Computed values

Ag₄Sc₅Si (P4/mmm)
functional: r2SCAN meta-GGA
atomic volume: 19.5 Å^3/atom

Co₄FePd₅ (Pmmm)
functional: EAM (force field)
bulk modulus: 190 GPa

Al₂Au₆Cu(001) surface (Fmmm), 6.2 Å thick film
functional: DFT (PBEsol)
E_surf: 1.18 J/m^2

HfZr2TaSe8 (P2/m), neutral Zr vacancy (site 2 of 2), 24-atom cell, from the pure elements
functional: r2SCAN+rVV10
remark: doubtful: it includes the strain energy of another functional's geometry
defect formation enthalpy ΔH_f: 7.18 eV

CrHfIrTi (I4/mmm)
functional: DFT (PBEsol)
atomic volume: 15.2 Å^3/atom

As₂SSe₃Sr (P1)
functional: DFT (PBEsol)
remark: doubtful
reciprocal of the direction-averaged inverse hole effective mass: 0.854 mₑ

Ru (ruthenium) (R3̄m), (112̄0)-oriented surface, 4.0 Å thick film
functional: SG4
vacuum work function: 4.31 eV
observed: Ru (P63/mmc): work function 4.52 eV (mean of literature values, surface cleanliness less certain)

HfTaB4 (P6/mmm)
functional: r2SCAN meta-GGA
cell parameter a: 3.113 angstrom
c-axis lattice parameter: 6.766 angstrom

CdPb₂S₃(001) surface (Immm), 6.1 Å thick film
functional: HSEsol
computed energy band gap: 0.39 eV

LaSc₅Zn₄, (101) slab, film thickness ~10 Å, plane indexed on the ordered lattice
functional: vdW-DF2
vacuum work function: 3.83 eV

Co₃NiPd(010) surface (Cmcm), 11.2 Å thick film
functional: DFT (PBEsol)
vacuum work function: 4.55 eV

FeTi₂V (P4/mmm)
functional: r2SCAN meta-GGA
elastic tensor component C13: 118.1 GPa
elastic tensor component C33: 238.3 GPa
elastic tensor component C44: 84.19 GPa
isotropic Poisson ratio (VRH): 0.306
v_L (polycrystal): 6.683 km s⁻¹
speed of sound (shear waves, polycrystal): 3.535 km s⁻¹

Ag₃Cu₂(110) surface (P4/mmm), 8.0 Å thick film
functional: r2SCAN+SOC
density of electronic states g(E) within roughly 0.2 eV on either side of the Fermi level: 0.306 states/eV per atom

RbMg4Sb3 (R-3m), neutral Rb interstitial, 32-atom cell
functional: DFT (PBEsol)
remark: doubtful
net spin magnetization integrated over the cell: 0.356 Bohr magnetons
largest single-site spin moment (m_max): 0.028 Bohr magnetons

nine-layer rhombohedral barium ruthenate, Sb_{Ru} (site 1 of 2), 1 of 6 replaced
functional: optPBE-vdW
density of electronic states g(E) within roughly 0.4 eV on either side of the Fermi level: 0.534 states/eV per atom

Ge2S3Se (Cm), I substituting for Se, 1 in 6
functional: MACE-MPA-0 (machine-learned potential)
remark: doubtful: it includes the strain energy of another functional's geometry
ΔE_sub: 0.61 eV

Al₂Ba₃O₆ (I4/mmm)
functional: HSE06 hybrid DFT
computed energy band gap: 3.07 eV

LaPdSi (P63/mmc)
functional: r2SCAN meta-GGA
formation enthalpy: -0.98 eV per atom

TlIO₄ (thallium periodate) (I4₁/a), (100)-oriented surface, 8.8 Å thick film
functional: DFT (PBEsol)
ionization potential: 6.93 eV

SnTe (P63/mmc)
functional: DFT (PBEsol)
formation enthalpy: -0.24 eV per atom
observed: SnTe (Fm-3m): formation enthalpy -60.67 kJ/mol, or -0.3144 eV/atom (298 K, mass spectrometry of the vapour)

O₈SiTi₃ (Pm)
functional: SCAN0
computed maximum gap around the Fermi energy: 5.392 eV
computed electronic gap between occupied and empty levels: 5.392 eV

W2RuPt (I4/mmm), neutral Pt-on-W antisite, 32-atom cell
functional: AM05
density of electronic states g(E) within roughly 0.4 eV on either side of the Fermi level: 0.553 states/eV per atom

Ni₂Pb₄Zn (C2/m)
functional: DFT (PBEsol)
atomic volume: 21.4 Å^3/atom

LaPt3Al2 (P6/mmm), Pb substituting for Al, 1 in 12
functional: HSE06 hybrid DFT
ΔE_sub: 2.58 eV

La₅OSi₃ (Fmmm), V_{La} (q = 0) (14-fold site), calculated in a cell of 36 atoms
functional: r2SCAN meta-GGA
mean radial displacement of the defect's first coordination shell (positive outward): -0.029 angstrom
maximum host-atom displacement Δr_max: 0.213 angstrom

AsBaCuOSr (Pm)
functional: DD-r2SCANH
computed energy band gap: 1.45 eV

NaLi2LaBi2 (C2/m), neutral Bi vacancy, 24-atom cell, from the pure elements
functional: BLYP
remark: doubtful: it includes the strain energy of another functional's geometry
defect formation enthalpy ΔH_f: 3.25 eV

BaBiCdPSr(100) surface (Cmc2₁), 6.9 Å thick film
functional: r2SCAN+SOC
remark: doubtful: it includes the strain energy of another functional's geometry
E_surf: 0.68 J/m^2

NbRh (P4/mmm)
functional: HSE06 hybrid DFT
density of electronic states g(E) within roughly 0.4 eV on either side of the Fermi level: 0.733 states/eV per atom

Hf₃OZr (Pm3̄m), N_{O}, 12.5% N substitution
functional: BEEF-vdW
density of electronic states g(E) within roughly 0.4 eV on either side of the Fermi level: 0.773 states/eV per atom

MgSc2Au (P4/mmm), Mn substituting for Mg, 1 in 8
functional: PET-OMat-S (machine-learned potential)
ΔE_sub: 0.20 eV

Cu₄ScY₅(110) surface (P4/mmm), 4.8 Å thick film
functional: HISS
density of electronic states g(E) within roughly 0.2 eV on either side of the Fermi level: 0.712 states/eV per atom